{"compound": "ordered Sn0.6Ge0.3Si0.1", "space_group": "R3m", "system": "ε_biax = -0.8% in the (0001) plane", "method": "DFT-PBE", "volume [Å3/atom]": 30.7}
{"compound": "MgZnO2", "space_group": "R-3m", "system": "-2.4% biaxial strain in the (0001) plane, other dimensions held", "method": "DFT-PBE", "remark": "without LO-TO splitting", "maximum zone-center phonon frequency (no LO-TO splitting) [cm^-1]": 554}
{"compound": "FeCo2", "space_group": "P-6m2", "system": "at 12 GPa", "method": "DFT-PBEsol", "remark": "doubtful", "electronic DOS in a window of about ±0.2 eV centered on the Fermi energy [states/eV per atom]": 1.315, "spin polarization ratio near the Fermi energy [%]": -4.51}
{"compound": "TiMo3Fe8 intermetallic", "space_group": "P3m1", "system": "uniaxially strained by -1.5% along [0001]", "method": "DFT (LDA)", "mean ε_trans [%]": 0.447}
{"compound": "hafnium tantalum carbide (HfTa2C3)", "space_group": "I4/mmm", "method": "DFT-PBEsol", "lowest zone-centre optic mode frequency (negative when imaginary) [cm^-1]": 139.4}
{"compound": "α-nickel(II) sulfide", "system": "ε_biax = +2% in the (0001) plane, all other strains zero", "method": "DFT (LDA)", "remark": "doubtful", "mean in-plane stress σ∥ (positive = tensile) [GPa]": 7.133}
{"compound": "diamond (carbon)", "method": "DFT (LDA)", "Voigt–Reuss–Hill shear modulus [GPa]": 539.4, "polycrystalline Young's modulus (Hill) [GPa]": 1167, "elastic modulus C11 [GPa]": 1098, "elastic modulus C12 [GPa]": 149.7, "elastic modulus C44 [GPa]": 588.0, "experiment": "shear modulus = 536 GPa (diamond, isotropic-solid value), Young's modulus = 1000 GPa (diamond), C11 = 1079.2 GPa (diamond, single crystal, 13C isotope (99.2%)), C12 = 125 GPa (cubic, single crystal), C44 = 550 GPa (diamond, single crystal, 298 K)"}
{"compound": "titanium carbide (Ti8C5)", "space_group": "R-3m", "method": "DFT (r2SCAN)", "electronic DOS in a window of about ±0.4 eV centered on the Fermi energy [states/eV per atom]": 0.457}
{"compound": "ordered FeTa2S2.5Se2.5", "space_group": "Cm", "system": "magnetic ordering: ferromagnetic", "method": "r2SCAN+rVV10", "electronic DOS in a window of about ±0.4 eV centered on the Fermi energy [states/eV per atom]": 0.338, "spin polarization ratio near the Fermi energy [%]": -41.26, "maximum local spin moment [Bohr magnetons]": 2.079}
{"compound": "Si2As2O", "space_group": "Cmc2_1", "method": "PBEsol+D3(BJ)", "calculated band gap Eg [eV]": 1.06}
{"compound": "LaAgTa2O7", "space_group": "I-4m2", "system": "-3% uniaxial strain along [110]", "method": "DFT-PBEsol", "mean ε_trans [%]": 1.131}
{"compound": "NbCo6Ge4Si2", "space_group": "P-6m2", "method": "DFT (r2SCAN)", "density ρ [g/cm³]": 8.270, "mean nearest-neighbour (NN) spacing [Å]": 2.387, "cell length a [Å]": 4.933, "cell length c [Å]": 7.557, "average nearest-neighbor distance at the 20-coordinate Nb site [Å]": 2.971}
{"compound": "ordered Pd2Ge0.5Sn0.5", "space_group": "P-6m2", "method": "DFT-PBEsol", "volume [Å3/atom]": 15.6}
{"compound": "GaAl2 intermetallic", "space_group": "I4/mmm", "method": "PBE+rVV10L", "electronic DOS in a window of about ±0.2 eV centered on the Fermi energy [states/eV per atom]": 0.412}
{"compound": "Ir4CoCu4Al7 intermetallic", "space_group": "Cmm2", "method": "MACE-MPA-0 (machine-learned potential)", "remark": "without LO-TO splitting", "maximum zone-center phonon frequency (no LO-TO splitting) [cm^-1]": 455}
{"compound": "Hf2N2O", "space_group": "P-3m1", "method": "DFT-PBEsol", "hole effective mass mh* harmonically averaged over directions [m_e]": 0.307}
{"compound": "ordered Sn0.5Si0.5O2", "space_group": "Pc", "system": "ε_biax = +2% in the (001) plane", "method": "TPSS", "strain energy [meV per atom]": 2.736, "mean in-plane stress σ∥ (positive = tensile) [GPa]": 1.583}
{"compound": "cadmium zinc sulfide (CdZn5S6)", "space_group": "P3m1", "method": "revPBE", "calculated band gap Eg [eV]": 1.57}
{"compound": "alpha-quartz SiO2", "space_group": "P3221", "system": "-1% biaxial strain in the (0001) plane", "method": "MS2", "calculated lowest direct band-gap energy E_dir [eV]": 6.445, "experiment": "unstrained SiO2 (P42/mnm): optical gap = 8.75 eV (single crystal, 290 K, optical absorption threshold)"}
{"compound": "MnNbAs2", "space_group": "P-3m1", "method": "DFT-PBE", "density ρ [g/cm³]": 7.299, "mean nearest-neighbour (NN) spacing [Å]": 2.533, "cell length a [Å]": 3.573, "cell length c [Å]": 6.124, "average nearest-neighbor distance at the 6-coordinate As site [Å]": 2.571}
{"compound": "lutetium niobate", "space_group": "P-4m2", "method": "DFT-PBE", "calculated band gap Eg [eV]": 1.32}
{"compound": "Ni2OSe", "space_group": "R-3m", "method": "PET-OMat-S (machine-learned potential)", "Voigt–Reuss–Hill shear modulus [GPa]": 46.40, "polycrystalline Young's modulus (Hill) [GPa]": 120.1, "elastic modulus C11 [GPa]": 146.1, "elastic modulus C12 [GPa]": 87.58, "elastic modulus C13 [GPa]": 53.10, "elastic modulus C33 [GPa]": 193.3}
{"compound": "bismuth sodium titanate", "space_group": "C2/m", "system": "ε_biax = +2% in the (100) plane, all other strains zero", "method": "DFT-PBE", "strain energy [meV per atom]": 6.398, "mean in-plane stress σ∥ (positive = tensile) [GPa]": 3.479}
{"compound": "Y2Zn17", "space_group": "R-3m", "system": "+1.2% uniaxial strain along [0001]", "method": "DFT-PBEsol", "volume [Å3/atom]": 15.3, "experiment": "unstrained Y2Zn17 (R-3m): volume = 16.07 Å³/atom (diffraction)"}